First-principles data

Formula  Space group  Method  Remark  Result  experimental value
Sc3CoAl3Sn2 intermetallic  #189  r2SCAN  -  density of states at the Fermi energy 0.32 per eV per atom  -
YFeB4  Pbam  r2SCAN  -  resistivity–mean free path product along the worst axis 46.2 ×10⁻¹⁶ Ω m²  -
Br3K4N2  #15  r²SCAN+rVV10  -  energy offset ΔE to the next same-spin valence band 0.00 eV  -
SmPd2Ga2 intermetallic  #139  r2SCAN  -  density of states at the Fermi energy 0.67 per eV per atom  -
Pd2SnBi intermetallic  #57  r2SCAN  -  resistivity–mean free path product along the worst axis 14.3 ×10⁻¹⁶ Ω m²  -
CoSbTe  #10  r2SCAN  -  E_form -0.14 eV atom⁻¹  -
TaNb2Mo5 intermetallic  #139  r2SCAN  -  real relative permittivity (n² − k²) at 633 nm -3.0; ε″(633 nm) 22  -
Ca2YPt9 intermetallic  #166  r2SCAN  -  Vzz at the Ca nucleus 0.15 ×10²¹ V/m²; asymmetry parameter of the electric field gradient at Ca 0.00; Ca NQCC (absolute value) 0.153 MHz; highest ν_NQR(Ca) 0.033 MHz; Vzz at the Y nucleus 10.6 ×10²¹ V/m²; asymmetry parameter of the electric field gradient at Y 0.00  -
RhPd2Al2  Cmmm  r2SCAN  -  rhodium 4d density of states at the Fermi energy per eV per rhodium atom 0.10; palladium 4d density of states at the Fermi energy per eV per palladium atom 0.13; aluminum 3p density of states at the Fermi energy per eV per aluminum atom 0.14  -
cesium calcium cadmium iodide (Cs2CaCdI6)  #164  r²SCAN+rVV10  -  I NQCC (absolute value) 313 MHz; highest ν_NQR(I) 89.0 MHz  -
RhPd3Cu12  P4/mmm  r2SCAN  -  ⟨ε2^inter⟩ (800–2500 nm) 25  -
lithium magnesium ruthenium oxide (Li3Mg2RuO6)  #12  r2SCAN  -  hull distance 0.0 meV/atom; cohesive energy Ec 4.82 eV atom⁻¹; mass density 4.04 g/cc  -
TbTl3 intermetallic  #221  r2SCAN  -  closest Tb–Tl contact distance 3.34 angstrom  -
Ba2HPaS5  #36  r²SCAN+rVV10  -  electron effective mass mn* (density of states) 15 m_0; effective density of states in the conduction band at 300 K 1.4e+21 cm^-3; gap to the next-higher conduction band 0.00 eV; hole mass 2.4 m_0; hole density-of-states effective mass 2.3 m_0; effective density of states for holes at T = 300 K 8.6e+19 cm^-3  -
C3H8NaO6P  #14  r²SCAN+rVV10  -  hole effective mass at 19 degrees from the crystallographic a direction 3.6 m_0; effective mass of holes at 19° to the ab-plane normal 5.2 m_0; mh* (∥ b) 9.3 m_0  -
strontium magnesium platinum germanide (SrMg2PtGe)  #107  r2SCAN  metallic, and in good metals electrons carry most of the heat  electronic thermal conductivity LσT at 300 K (Wiedemann–Franz) 48 W/mK; bulk/shear modulus ratio 2.16; compressional wave velocity 4.13 km/s; vt 2.21 km/s; mean acoustic wave velocity 2.47 km/s; Debye temperature 260 K; minimal lattice thermal conductivity (k_min) 0.60 W/mK  -
sodium chloride (NaCl)  -  r2SCAN  -  shear modulus of elasticity 17.1 GPa; Young's modulus (Y) 42.5 GPa; transverse contraction ratio 0.24; mass density 2.20 g/cc; K 27.5 GPa; universal anisotropy index A^U 0.40  shear modulus = 15 GPa (300 K), Young's modulus = 40 GPa (rock salt), Poisson's ratio = 0.25 (298 K), density = 2.2 g/cm³ (halite), bulk modulus = 25.1 GPa
MnO4Sb  #60  r²SCAN+U  -  average partial charge on manganese by Bader partitioning 1.90 e; average partial charge on antimony by Bader partitioning 3.10 e; average partial charge on oxygen by Bader partitioning -1.25 e  -
palladium indium antimonide (Pd14InSb)  #123  r2SCAN  metallic, and in good metals electrons carry most of the heat  bulk/shear modulus ratio 3.94; compressional wave velocity 4.49 km/s; vt 1.95 km/s; mean acoustic wave velocity 2.21 km/s; Debye temperature 264 K; minimal lattice thermal conductivity (k_min) 0.75 W/mK  -
LaYAuZn intermetallic  #216  r2SCAN  -  interband part of Im ε(ω) at a photon energy of 0.5 eV 73; interband part of Im ε(ω) at a photon energy of 0.75 eV 43; interband part of Im ε(ω) at a photon energy of 1 eV 32; interband part of Im ε(ω) at a photon energy of 1.25 eV 22; interband part of Im ε(ω) at a photon energy of 1.5 eV 17; interband part of Im ε(ω) at a photon energy of 2 eV 13  -
BaNiO6Te  #149  r²SCAN+U shifted to the HSE06 gap  -  n∞ 2.12; high-frequency relative permittivity 4.51; real part of the complex refractive index at 589 nm 2.26; static electronic birefringence 0.169; refractive-index anisotropy at 589 nm 0.232; Abbe value 9.7  -
barium gold arsenide (Ba6Au2As)  #58  r2SCAN  -  plasma energy 1.45 eV; √⟨v_F²⟩ 2.22 ×10⁵ m/s; figure of merit ρ0λ 57.0 ×10⁻¹⁶ Ω m²; lowest Drude plasma frequency 1.23 eV; largest intraband plasma frequency 1.72 eV; product of resistivity and electron mean free path along the most favourable axis 44.2 ×10⁻¹⁶ Ω m²  -
Tl2PuBr2Cl4  C2/m  HSE06  -  calculated band gap 2.15 eV  -
SSe3Zr2  #31  r²SCAN+rVV10  -  average partial charge on zirconium by Bader partitioning 2.07 e; average partial charge on selenium by Bader partitioning -1.01 e; average partial charge on sulfur by Bader partitioning -1.12 e  -